DFT results

| crystal | space group | case | method | remark | result | measured |
|---|---|---|---|---|---|---|
| MnGaSn | P4/nmm | - | LDA | - | lattice constant a 4.036 Å; lattice constant c 5.963 Å; density 8.323 g/cm³; mean distance to the nearest neighbour 2.575 Å; shortest distance between two atoms 2.522 Å | - |
| monoclinic TaVO<sub>5</sub>(010) | P2<sub>1</sub>/m | 3.7 Å film | GGA-PBE | - | surface energy 0.45 J/m² | - |
| Sb4SeTe5 | P-1 | - | HSE06@PBE | doubtful: the step to a band edge, which was taken from another method's bands, may not hold here | theoretical gap between filled and empty levels 0.000 eV | - |
| MnNiTi₂O₆ | R3, rhombohedral | substitutional gold on the nickel site (Au_Ni), substituted fraction x = 1/4 | r²SCAN | - | net spin moment of the cell 13 μB; largest spin moment on one atom 3.975 μB | - |
| orthorhombic Cs<sub>3</sub>BrI<sub>2</sub>(100) | Cmmm | 12.6 Å film | GGA-PBEsol | - | surface energy 0.13 J/m² | - |
| TaMoN2 | P63/mmc | O substituting for N, 6.25% O | r²SCAN | doubtful: the cells may differ in a second way, such as a distortion that only some of them made, so their differences needn't come from the stated change | density of states within about 0.4 eV of the Fermi level 0.233 states/eV per atom | - |
| monoclinic Hg<sub>2</sub>Zn<sub>3</sub>S<sub>2</sub>Te<sub>3</sub> | Cm | neutral V<sub>S</sub> (next to 1 Hg and 3 Zn), 30-atom cell | GGA-PBEsol | - | theoretical gap between filled and empty levels 0.071 eV | - |
| cubic VNiSi(110) | F-43m | 3.8 Å film | AM05 | doubtful | density of states within about 0.2 eV of the Fermi level 0.439 states/eV per atom; spin polarisation near the Fermi level 52.07 % | - |
| triclinic GaAl<sub>7</sub>N<sub>6</sub>P<sub>2</sub> | P1 | neutral V<sub>N</sub> (site 5 of 6), 32-atom cell | GGA-PBE | doubtful: the moment doesn't fit the electron count, so bands are partly filled on this k-mesh | net spin moment of the cell 0.623 μB; largest spin moment on one atom 0.126 μB | - |
| rhombohedral Mg<sub>2</sub>AsCl(11-20) | R3m | 8.7 Å film | SCAN | - | ionization potential 5.48 eV | - |
| rhombohedral GaInO<sub>3</sub>(10-11) | R-3 | 8.6 Å film | GGA-PBEsol | - | ionization potential 6.46 eV | - |
| rhombohedral BiSbTe<sub>3</sub> | R3m | isolated sheet, 1 layer | HSE06@PBE | - | theoretical smallest direct gap 1.399 eV | - |
| monoclinic Cd<sub>5</sub>Zn<sub>3</sub>S<sub>4</sub>Se<sub>4</sub> | Cm | Ga<sub>Cd</sub> (site 1 of 5), 20% Ga | r²SCAN | - | theoretical gap between filled and empty levels 0.000 eV | - |
| epsilon-iron monosilicide(001) | P2<sub>1</sub>3 | 4.4 Å film | PET-OMat-S+D3(BJ) (machine-learned potential) | - | surface energy 2.89 J/m² | - |
| trigonal In<sub>2</sub>Ga<sub>2</sub>SSe<sub>3</sub> | P3m1 | Cd<sub>Ga</sub> (site 2 of 2), 1 in 8 | PBE+D3(BJ) | - | lattice constant a 3.893 Å; lattice constant c 16.10 Å; mean distance from the doped site to its 4 nearest neighbours 2.655 Å; change in volume per atom 0.240 % | - |
| orthorhombic TiSi (titanium monosilicide) | Cmmm | Mo<sub>Ti</sub>, 1 in 16 | GGA-PBEsol | - | lattice constant a 3.571 Å; lattice constant b 4.175 Å; lattice constant c 3.787 Å; mean distance from the doped site to its 12 nearest neighbours 2.720 Å; change in volume per atom 0.011 % | - |
| cubic diamond (carbon) | - | - | SCAN | - | volume 5.6 Å³ per atom | volume = 5.67 Å³/atom (303 K, diffraction) |
| monoclinic Bi<sub>3</sub>AsSe<sub>6</sub> | Cm | - | MACE-MPA-0+D3(BJ) (machine-learned potential) | - | lowest optical phonon at the zone centre (negative if imaginary) 29.41 cm⁻¹ | - |
| monoclinic Ti<sub>2</sub>NbN<sub>3</sub>(100) | C2/m | 12.9 Å film | GGA-PBE | - | surface energy 1.20 J/m² | - |
| rhombohedral Sc<sub>2</sub>InAl<sub>2</sub>N<sub>5</sub> | R-3m | Zn<sub>Al</sub>, 1 in 8 | GGA-PBE | - | substitution energy 3.73 eV | - |
| TiMo3CN3 | P3m1 | - | PET-OMAD-S (machine-learned potential) | - | shear modulus (Hill average) 178.6 GPa; Young's modulus (Hill average) 448.1 GPa; elastic constant C11 523.1 GPa; elastic constant C12 183.2 GPa; elastic constant C13 175.2 GPa; elastic constant C33 633.7 GPa | - |
| rhombohedral CdCl<sub>2</sub> (cadmium chloride) | R-3m | isolated sheet, 1 layer | HSE06@PBE | - | theoretical band gap 5.24 eV | bulk CdCl2 (R-3m): band gap = 6.4 eV (single crystal, near-normal-incidence reflectance) |
| Bi<sub>2</sub>Se<sub>2</sub>Te | - | isolated sheet | rSCAN | - | ionization potential 6.28 eV | - |
| orthorhombic Si<sub>2</sub>CGe(100) | Pmn2<sub>1</sub> | 10.1 Å film | GGA-PBEsol | - | mean distance to the nearest neighbour 1.996 Å; distance between the film's outermost nuclei 9.674 Å; shortest distance between two atoms 1.804 Å | - |